Calculated properties

PET-OMAD-S (machine-learned potential) run on Ta3Al5 in Pmmm, No. 47 finished: G_VRH = 85.80 GPa, Hill Young's modulus E_H = 214.5 GPa, Poisson's ratio (Voigt–Reuss–Hill average) = 0.250, polycrystalline longitudinal sound velocity = 5.405 km/s, S-wave velocity of the polycrystalline material = 3.120 km/s, Debye temperature derived from elastic moduli = 409.6 K
MACE-MPA-0 (machine-learned potential) run on NbP in I41md finished: G_VRH = 109.0 GPa, Hill Young's modulus E_H = 277.0 GPa, C11 = 365.0 GPa, C12 = 146.0 GPa, C13 = 127.9 GPa, C33 = 295.6 GPa; vs expt.: C11 = 350 GPa (tetragonal non-centrosymmetric, single crystal, 77 K, ultrasound pulse-echo), C33 = 270 GPa (tetragonal non-centrosymmetric, single crystal, 77 K, ultrasound pulse-echo)
Stillinger-Weber (force field) run on ordered HgS0.5Se0.5 in P3m1, No. 156 finished: G_VRH = 21.30 GPa, Hill Young's modulus E_H = 57.09 GPa, C11 = 89.77 GPa, C12 = 46.86 GPa, C13 = 42.14 GPa, C33 = 93.58 GPa
CHGNet 0.3.0 (machine-learned potential) run on face-centered cubic nickel finished: G_VRH = 68.72 GPa, Hill Young's modulus E_H = 186.4 GPa, C11 = 268.6 GPa, C12 = 189.8 GPa, C44 = 99.71 GPa, Poisson's ratio (Voigt–Reuss–Hill average) = 0.356; vs expt.: shear modulus = 79 GPa (fcc, polycrystal), Young's modulus = 200 GPa (annealed), C11 = 250 GPa (single crystal, 298 K, demagnetised), C12 = 147 GPa (cubic, single crystal, 298 K), C44 = 124.2 GPa (fcc), Poisson's ratio = 0.31 (polycrystal, 295 K)
MACE-MPA-0 (machine-learned potential) run on ZrTaN2 in P-6m2, No. 187 finished: G_VRH = 150.6 GPa, Hill Young's modulus E_H = 385.8 GPa, C11 = 515.7 GPa, C12 = 194.3 GPa, C13 = 176.1 GPa, C33 = 517.0 GPa
MACE-MPA-0+D3(BJ) (machine-learned potential) run on BaSr2Hf3O9 in P-3m1 finished: G_VRH = 99.68 GPa, Hill Young's modulus E_H = 249.6 GPa, C11 = 297.7 GPa, C12 = 98.11 GPa, C13 = 109.0 GPa, C33 = 282.7 GPa
PET-OMat-S (machine-learned potential) run on CuPtNiAl3 in Amm2, No. 38 finished: G_VRH = 50.54 GPa, Hill Young's modulus E_H = 136.4 GPa, Poisson's ratio (Voigt–Reuss–Hill average) = 0.350, polycrystalline longitudinal sound velocity = 5.151 km/s, S-wave velocity of the polycrystalline material = 2.477 km/s, Debye temperature derived from elastic moduli = 349.2 K
PET-MAD-S 1.6 (machine-learned potential) run on Cs2AuSbCl6 in P4/mmm, No. 123 finished: G_VRH = 10.01 GPa, Hill Young's modulus E_H = 26.25 GPa, C11 = 62.14 GPa, C12 = 20.33 GPa, C13 = 11.40 GPa, C33 = 23.77 GPa